DFT results

With GGA-PBE, we obtain for Co2OTe [P21/m] a net spin moment of 0.0 μB per atom.
Calculations on NbSiC$_2$ [P6$_3$mc] ([11$\bar{2}$0] axis strained uniaxially by -2.4%) with PET-OMat-S (machine-learned potential) yield a V/N of 12 Å3/atom.
Calculations on In$_2$Al$_4$PAs$_5$ [P3m1] ([1$\bar{1}$00]–[11$\bar{2}$0] shear strain: +1.8%) with rSCAN yield a density of states N(E) averaged over approximately E$_F$ ± 0.4 eV of 0.252 states/eV per atom.
With MACE-MPA-0 (machine-learned potential), we obtain for ordered ZnSe$_{0.5}$Te$_{0.5}$ [P3m1] a lowest zone-centre optic mode frequency (negative when imaginary) of 45.89 cm⁻¹.
With GGA-PBEsol, we obtain for Na$_2$H$_2$SbI [Pm] a V/N of 22 Å3/atom.
Calculations on TmPr4Fe10As10 [I4/m] with GGA-PBE yield a cell parameter a of 8.956 angstrom and a lattice constant c of 10.36 angstrom.
Calculations on ordered ScGa$_{0.5}$Al$_{0.5}$O$_3$ [P$\bar{6}$m2] with GGA-PBE yield a calculated E$_g$ of 3.3 eV.
Calculations on ZrMoSi [P-62m] (at 3 GPa) with GGA-PBEsol yield a V/N of 16 Å3/atom.
Calculations on Co$_2$Pd [P$\bar{3}$m1] (-3% biaxial (0001) strain at constant perpendicular cell length) with LDA (VWN) yield a density of states N(E) averaged over approximately E$_F$ ± 0.2 eV of 0.807 states/eV per atom, a mean magnitude of the group velocity on the Fermi surface of 4.025 10⁵ m/s, a spin polarization near E$_F$ of -51.42 % and a largest atomic spin magnetic moment of 1.710 μB.
Calculations on La$_2$MnAlO$_6$ [P4/mmm] (external pressure of 4 GPa) with vdW-DF-cx yield a density of states N(E) averaged over approximately E$_F$ ± 0.2 eV of 0.188 states/eV per atom and a largest atomic spin magnetic moment of 3.028 μB.
Calculations on Ga4Al3As7 [Cm] (-2.4% biaxial strain in the (100) plane) with HSE06@PBE yield a calculated E$_g$ of 1.6 eV.
Calculations on wurtzite CuCl [P6$_3$mc] ([1$\bar{1}$00] axis strained uniaxially by +2%) with GGA-PBE yield a cell parameter a of 3.878 angstrom, a lattice constant c of 6.311 angstrom, a volumetric mass density of 4.063 g cm⁻³, an avg. NN distance r$_{NN}$ of 2.348 angstrom, a distance from copper to the closest atom in its first coordination shell of 2.348 angstrom and a distance from copper to the furthest atom in its first coordination sphere of 2.368 angstrom. In the lab, unstrained CuCl (nantokite, F-43m) shows a density of 4.136 g/cm³ (synthetic). In the lab, unstrained CuCl (wurtzite, P63mc) shows a = 3.91, c = 6.42 Å (high-temperature phase).
With HSE06@PBE, we obtain for RbKSn$_2$O$_3$ [R$\bar{3}$m] (biaxially strained by +0.5% in the (0001) plane) a calculated E$_g$ of 1.6 eV.
With GGA-PBEsol, we obtain for NaAg2PS4 [I-42m] (-3.6% uniaxial strain along [001]) a calculated min. direct gap of 2.020 eV.
With PET-OMat-S (machine-learned potential), we obtain for Cu2PbGeSe4 [I-4] a lowest zone-centre optic mode frequency (negative when imaginary) of 25.55 cm⁻¹.
With CHGNet 0.3.0 (machine-learned potential), we obtain for a two-dimensional structure of MoTe$_2$ (+0.5% equibiaxial in-plane strain) a ΔE vs. the undeformed cell of 0.437 meV/atom and an average in-plane stress (tensile positive) of 0.299 N/m.
Calculations on ordered Mg$_{0.25}$Cd$_{0.5}$Zn$_{0.25}$Se [P1] with PBE+D3(BJ) yield an energy difference ΔE with respect to the Amm2 ordered configuration of 2.528 meV/atom.
With SevenNet-l3i5 (machine-learned potential), we obtain for LuGaAl$_2$O$_6$ [R3] a Hill shear modulus of 86.38 GPa, a Hill-averaged Young's modulus of 224.0 GPa, an elastic stiffness c11 of 339.4 GPa, an elastic stiffness c12 of 153.2 GPa, an elastic stiffness c13 of 99.74 GPa and an elastic stiffness c33 of 285.4 GPa.
Calculations on GaB$_{12}$C$_2$ [R$\bar{3}$m] ([0001] axis strained uniaxially by +1.2%) with GGA-PBEsol (remark: doubtful: the average over energy may be far from the value at the Fermi level itself, and can even change the other way) yield a density of states N(E) averaged over approximately E$_F$ ± 0.4 eV of 0.127 states/eV per atom.
Calculations on Ir$_3$Pt [Cmmm] ([100] axis strained uniaxially by +1.6%) with GGA-PBE yield a distance from iridium to the furthest atom in its first coordination sphere of 2.792 angstrom and a strain averaged over the two transverse directions of -0.431 %.
With GGA-PBE, we obtain for ordered Mg$_{0.5}$Zn$_{0.5}$O [Pmn2$_1$] (biaxially strained by +1% in the (001) plane) a harmonic mean of the directional hole effective masses of 0.852 m0, a ΔE vs. the undeformed cell of 1.426 meV/atom and an average in-plane stress (tensile positive) of 1.729 GPa.
Calculations on Ca$_2$SbI [P3m1] with GGA-PBEsol (remark: without LO-TO splitting) yield a top zone-centre optical mode of 212 cm⁻¹.
With RPBE, we obtain for rocksalt CdSe (remark: doubtful) a density of states N(E) averaged over approximately E$_F$ ± 0.2 eV of 0.137 states/eV per atom.
With MACE-MPA-0 (machine-learned potential), we obtain for BaCaTi2O6 [P4mm] (-1% biaxial strain in the (001) plane) a V/N of 13 Å3/atom.
Calculations on Al$_3$AsSb$_2$ [P3m1] ([11$\bar{2}$0] axis strained uniaxially by -1.5%) with GGA-PBE yield a cell parameter a of 4.277 angstrom, a lattice constant c of 21.20 angstrom, a volumetric mass density of 3.988 g cm⁻³, an avg. NN distance r$_{NN}$ of 2.582 angstrom, a distance from arsenic to the closest atom in its first coordination shell of 2.499 angstrom and a distance from arsenic to the furthest atom in its first coordination sphere of 2.580 angstrom.
Calculations on Mn$_2$CoO$_3$ [P$\bar{3}$m1] with SevenNet-l3i5 (machine-learned potential) yield a V/N of 11 Å3/atom.
Calculations on ordered Si$_{0.5}$Ge$_{0.5}$ [P3m1] (+3.6% biaxial (0001) strain at constant perpendicular cell length) with GGA-PBEsol (remark: without LO-TO splitting) yield a top zone-centre optical mode of 432 cm⁻¹. When Si0.5Ge0.5 (diamond-type random alloy, Fd-3m) is measured, the highest zone-centre phonon is 490 cm⁻¹ (film, 300 K, Raman scattering).
With GGA-PBE, we obtain for La2AlAs3 [P-6m2] (at 2 GPa) a density of states N(E) averaged over approximately E$_F$ ± 0.2 eV of 0.454 states/eV per atom.
With GGA-PBE, we obtain for L1₀-ordered AgAu ([100] axis strained uniaxially by -1%) a V/N of 18 Å3/atom.
With PET-OMAD-S (machine-learned potential), we obtain for Hg$_2$Ge$_2$N$_3$Cl$_3$ [R3] a lowest zone-centre optic mode frequency (negative when imaginary) of 24.62 cm⁻¹.
Calculations on ilmenite CdSnO$_3$ with GGA-PBEsol yield an energy relative to the R3m phase of -229.8 meV/atom.
With r²SCAN, we obtain for AuIn$_4$ [Ccce] an E$_{form}$ of -0.2 eV atom⁻¹.